| formula | symmetry | method | remark | formation energy [eV atom⁻¹] | measured |
|---|---|---|---|---|---|
| Hf2ZrScNb4 | Cm | TM | doubtful: it includes the strain energy of another functional's geometry | 0.12 | - |
| AgAlGeS4 | I-4 | r2SCAN meta-GGA | - | -0.70 | - |
| InPd7 | I4/mmm | r2SCAN meta-GGA | - | -0.25 | - |
| Mg2Sn2HgTe5 | Cm | HSE06 hybrid DFT | doubtful: it includes the strain energy of another functional's geometry | -0.48 | - |
| zirconium(IV) oxide (ZrO2) | Pca21 | DFT-LDA | doubtful: it includes the strain energy of another functional's geometry | -3.83 | ZrO2 (monoclinic, P21/c): formation enthalpy -258.5 kcal/mol (298 K) |
| Eu2HgSeTe2 | I4/mmm | SevenNet-l3i5 (machine-learned potential) | - | -1.17 | - |
| MnNa2S2 | Ibam | r2SCAN meta-GGA | not the ground state | -1.23 | - |
| Al4CoCu3 | P4/mmm | revTPSS | doubtful: it includes the strain energy of another functional's geometry | -0.29 | - |
| B2CEr | Pmma | PET-OMat-S (machine-learned potential) | - | -0.50 | - |
| Ni2PdSc3 | P4/mmm | HSE06 hybrid DFT | - | -0.68 | - |
| MnRuV4 | P4/mmm | MS0 | doubtful: it includes the strain energy of another functional's geometry | -0.34 | - |
| AlCuNi2 | P4/mmm | RPA@PBEsol | doubtful: it includes the strain energy of another functional's geometry | -0.36 | AlCuNi2 (alloy, Pm-3m): formation enthalpy -155.6 kJ/mol, or -0.4032 eV/atom (high-temperature direct reaction calorimetry) |
| BiN6Nb2 | C2/m | MACE-MPA-0 (machine-learned potential) | doubtful: it relaxed to a cell whose proportions differ from the given one's by over 8% | 0.36 | - |
| ordered Rb0.5Na2.5As | Immm | DFT (PBEsol) | - | -0.35 | - |
| O15Pb5Sb3Ta | P3m1 | r2SCAN meta-GGA | - | -1.70 | - |
| Ca2O6ScTa | P4/mmm | r2SCAN meta-GGA | - | -3.36 | - |